First-principles data

Q: What does DFT-r2SCAN give for SrO [P3m1, No. 156]?
A: The volume per atom is 19.1 A^3/atom.
In experiments on SrO (Fm-3m), the volume is 17.19 Å³/atom (298 K, diffraction).

Q: What does r2SCAN+U give for FeTi2O6 [P4_2/mnm, No. 136]?
A: The volume per atom is 10.4 A^3/atom.

Q: What does DFT-PBEsol give for TaIrGe [F-43m]?
A: The volume per atom is 17.7 A^3/atom.

Task: estimate the DFT-r2SCAN result for NdMnSbO [P4/nmm, No. 129].
Answer: volume per atom 20.9 A^3/atom

Q: What does DFT-r2SCAN give for Ce4Ni15Al5 [P2/m, No. 10]?
A: The volume per atom is 14.3 A^3/atom.

Task: estimate the DFT-r2SCAN result for half-Heusler LuNiSb [F-43m].
Answer: volume per atom 20.1 A^3/atom
In the lab, it shows a volume of 20.04 Å³/atom (diffraction).

Q: What does r2SCAN+rVV10 give for AgAl3S5 [P2_1, No. 4]?
A: The volume per atom is 21.1 A^3/atom.

Q: What does DFT-r2SCAN give for FeCrS3 [Pnma]?
A: The volume per atom is 18.5 A^3/atom.

Q: What does DFT-r2SCAN give for KRuIrO6 [P312, No. 149]?
A: The volume per atom is 15.2 A^3/atom.

Q: What does DFT-PBE give for Na3AlH4I2 [Cmc2_1, No. 36]?
A: The volume per atom is 32.0 A^3/atom.

Task: estimate the DFT-r2SCAN result for RbWSbO6 [Ima2].
Answer: volume per atom 15.2 A^3/atom

Q: What does r2SCAN+rVV10 give for Ca2PbCl6 [P-6, No. 174]?
A: The volume per atom is 23.0 A^3/atom.